First-principles data

At the DFT (PBEsol) level, Mg2BeHgZn2TeS5 (P1) shows a bulk modulus B of 64 GPa.
At the DFT (PBEsol) level, Al2S2Te (I41md) shows a lowest zone-center optical phonon frequency (negative if imaginary) of 54.06 cm-1, an average electronic part of the relative permittivity of 5.954, a lattice thermal conductivity at 300 K, averaged over x, y and z of 3.736 W m⁻¹ K⁻¹, a 300 K lattice thermal conductivity (LTC) transverse to the c axis of 3.645 W m⁻¹ K⁻¹, a c-axis lattice thermal conductivity at 300 K of 3.918 W m⁻¹ K⁻¹ and an average lattice thermal conductivity of the isotopically pure crystal at 300 K of 3.780 W m⁻¹ K⁻¹.
According to DFT-LDA, HgZnSe2 (Pmc2_1) has an average volume per atom of 24.5 Å^3/atom.
According to DFT (PBEsol), Pd2Ga2Al (P-3m1) has a lowest zone-center optical phonon frequency (negative if imaginary) of 115.8 cm-1, a basal-plane resistivity due to electron-phonon scattering at 300 K of 9.031 μΩ·cm, an e-ph resistivity at 300 K (I ∥ c) of 11.71 μΩ·cm, an EPC constant λ of 0.278 and an electronic mean free path ℓ at 300 K of 15.32 nm.
According to DFT-LDA, In5AsSb4 (Cm) has a calculated band gap Eg of 0.00 eV.
At the PET-MAD-S 1.6 (machine-learned potential) level, LaCu2P2 (P-3m1) shows a bulk modulus B of 87 GPa.
According to TASK, KGaSe2 (C2/c) (+2.4% biaxial strain in the (001) plane, other dimensions held) has a calculated Eg^dir of 3.812 eV.
At the r2SCAN+D3(BJ) level, SrSbAs (P3m1) (cell parameters taken from BaSbAs) (remark: doubtful) shows a mean magnitude of the group velocity on the Fermi surface of 5.560 10⁵ m/s.
According to DFT (r2SCAN), Pt6CdAg3 (Pm) ((010) in-plane biaxial strain of +0.75%) has an average volume per atom of 16.1 Å^3/atom.
According to PET-OMat-S+D3(BJ) (machine-learned potential), Sr4TeSe3 (R-3m) has a C44 of 36.40 GPa, a Voigt-Reuss-Hill Poisson ratio ν_VRH of 0.235, an isotropic aggregate VP of 4.065 km s⁻¹, a vt (polycrystal) of 2.391 km s⁻¹ and a θD from elastic constants of 249.7 K.
According to rev-vdW-DF2, IrB (iridium monoboride) (P6_3/mmc) has a lowest zone-center optical phonon frequency (negative if imaginary) of 159.0 cm-1.
At the PET-OMat-S (machine-learned potential) level, Zr2Ni2AlSb (I-42d) shows a lowest zone-center optical phonon frequency (negative if imaginary) of 98.09 cm-1.
According to DFT-LDA, CsCaP (P4/nmm) (at 8 gigapascals) (remark: without LO-TO splitting) has a top zone-centre optical mode of 322 cm-1.
At the DFT (PBEsol) level, Zr2VAuN (P4/mmm) (remark: without LO-TO splitting) shows a top zone-centre optical mode of 716 cm-1.
According to hybrid DFT (HSE06), LaRhGe (P-6m2) has an average DOS within approximately ±0.2 eV of the Fermi level of 0.682 states/eV per atom and a mean magnitude of the group velocity on the Fermi surface of 4.726 10⁵ m/s.
At the DFT (r2SCAN) level, ReAlSn (I4mm) shows a calculated Eg^dir of 1.025 eV.
At the EAM (force field) level, MgZrTa (Cmme) shows an average volume per atom of 20.7 Å^3/atom.
According to DFT (PBEsol), BaInN (P4/nmm) has an average volume per atom of 23.1 Å^3/atom.
Measurements on Cs2MgH4 (Pnma) find a volume of 23.59 Å³/atom (diffraction). According to WC, Cs2MgH4 (I4/mmm) has an average volume per atom of 18.6 Å^3/atom.
As measured, unstrained Mg2GeO4 (Fd-3m) has a highest zone-centre phonon of 777 cm⁻¹ (powder, Raman). According to DFT (PBEsol), Mg2GeO4 (Fd-3m) (-2% biaxial strain in the (001) plane) (remark: without LO-TO splitting) has a top zone-centre optical mode of 768 cm-1.
According to DFT (PBEsol), RbK2InCl4 (P2/m) (+1.5% biaxial strain parallel to (001), zero out-of-plane strain) (remark: without LO-TO splitting) has a top zone-centre optical mode of 141 cm-1.
At the r2SCAN+rVV10 level, SnGeSeTe (P2_1/m) (under uniaxial strain of +2% in the [010] direction) shows a lowest zone-center optical phonon frequency (negative if imaginary) of 27.17 cm-1.
According to HSE06+BSE, SrCa3S4 (P4/mmm) has a refractive index at 589 nm including excitonic effects of 2.412.
At the hybrid DFT (HSE06) level, FrKBr2 (R-3m) shows a formation enthalpy of -1.89 eV/atom.